In the lab, bulk FeSb2 (Pnnm) shows a band gap of 0.03 eV (single crystal, thermally activated resistivity).
Q: What does DFT-LDA give for the (001) surface of FeSb2 (space group Pnnm) (6.2 Å film) (remark: doubtful)?
A: The calculated E_gap is 0.00 eV.

Task: estimate the HSE result for Mn2Fe2Ni (space group Cm, #8).
Answer: calculated E_gap 0.00 eV

Q: What does HSE03 give for Mn2Co4ZnIn (space group P4/mmm, #123)?
A: The calculated E_gap is 0.00 eV.

Task: estimate the HISS result for ordered Mg0.5Zn0.5SiO3 (space group C2/c, #15).
Answer: calculated E_gap 6.99 eV

Task: estimate the HSE result for the (110) surface of ScZrZn2 (space group Fm-3m) (4.7 Å film).
Answer: calculated E_gap 0.00 eV

Q: What does DD-r²SCANH give for MgInSiN3 (space group Cc, #9)?
A: The calculated E_gap is 3.89 eV.

Q: What does HSE give for the (010) surface plane of Ga2AlAsSe3 (space group Cm, #8) (7.7 Å thick layer) (remark: doubtful: the cells may differ in a second way, such as a distortion that only some of them made, so their differences needn't come from the stated change)?
A: The calculated E_gap is 2.60 eV.

Task: estimate the GGA-PBEsol result for Ca2LaYAg2Te6 (space group C2/m, #12).
Answer: calculated E_gap 0.76 eV

Task: estimate the GGA-PBEsol result for the (11-20) surface plane of W2TiSiC4 (space group P3m1, #156) (8.0 Å thick layer) (remark: doubtful: the gap is so narrow that the bands may be crossed or inverted).
Answer: calculated E_gap 0.02 eV

Experiment gives LuPO4 (I41/amd) an optical gap of 8.6 eV (host exciton creation energy).
Task: estimate the DD-PBE0 result for LuPO4 (space group P4/nbm, #125).
Answer: calculated E_gap 7.32 eV

Q: What does DFT-LDA give for an isolated sheet of Ca2CdI6 (space group C2/m, #12) (3 monolayers)?
A: The calculated E_gap is 2.45 eV.

Q: What does HISS give for Ti4InGeC2 (space group P-6m2, #187)?
A: The calculated E_gap is 0.00 eV.

Task: estimate the HSE result for Au2Pd3Sn2 (space group C2/m).
Answer: calculated E_gap 0.00 eV

Q: What does mBEEF give for a sheet of NbSn2S6 (space group P-31m) (3 layers)?
A: The calculated E_gap is 0.00 eV.

Q: What does MS-PBEl give for the (0001) surface of Li2ZnSi (space group P63/mmc) (16.3 Å film)?
A: The calculated E_gap is 0.00 eV.

Q: What does r²SCAN+rVV10 give for the (001) surface plane of VB3 (space group C2/m, #12) (11.0 Å thick layer)?
A: The calculated E_gap is 0.00 eV.